DFT results

crystal  space group  system  observed  method  remark  result
delafossite ScCuO2  R-3m  [0001] axis strained uniaxially by -3.6%  unstrained ScCuO2 (3-layer polytype, R-3m): optical gap 3.88 eV (powder, UV-vis absorption spectra)  GLLB-SC  -  calculated lowest direct bandgap 4.921 eV
NaLuS2 (sodium lutetium sulfide)  R-3m  -  -  HSE06  -  calculated lowest direct bandgap 4.338 eV
AgAlSnS4  I-4  biaxial ε_∥ = +0.8%, (001) plane  -  B1WC  -  calculated lowest direct bandgap 2.805 eV
HfHgSe2  P3m1  with the lattice vectors of HfHgS2  -  PBEsol  doubtful: the gap is so narrow that the bands may be crossed or inverted  calculated lowest direct bandgap 0.348 eV
MgAg2GeS4  I-42m  -  -  B3PW91  -  calculated lowest direct bandgap 2.322 eV
AlN (aluminum nitride)  R3m  -  AlN (F-43m): smallest direct gap 5.93 eV (film, spectroscopic ellipsometry)  HSE06  -  calculated lowest direct bandgap 5.596 eV
MoSnS4  I-4  -  -  HSE06  -  calculated lowest direct bandgap 0.356 eV
AlInGa2N2As2  Pm  biaxial ε_∥ = +1.5%, (001) plane  -  HSE06  -  calculated lowest direct bandgap 0.588 eV; elastic strain energy 5.080 meV atom⁻¹; avg. in-plane stress (+ = tension) 3.109 GPa
CsRbSn2O3  R-3m  at 6 GPa  -  QSGW  -  calculated lowest direct bandgap 2.015 eV
KSr2AsO  P4/mmm  -  -  HSE06  -  calculated lowest direct bandgap 1.305 eV
AlGeP  P3m1  -  -  HSE06  -  calculated lowest direct bandgap 1.789 eV
LaBi4AgS8  R3m  -  -  LC-ωPBE  -  calculated lowest direct bandgap 6.348 eV
Al2BP3  P3m1  at 4.5 GPa  -  HSE06  -  calculated lowest direct bandgap 2.266 eV
BeZn3Te4  P-4m2  biaxial ε_∥ = -2.4%, (100) plane  -  HSE06  -  calculated lowest direct bandgap 2.388 eV
Cs2PdTe2  Immm  -  -  HSE06  -  calculated lowest direct bandgap 2.197 eV; directionally averaged hole effective mass (harmonic mean) 0.636 m_e
MgCdHg2S4  Pm  -  -  HSE06  -  calculated lowest direct bandgap 1.693 eV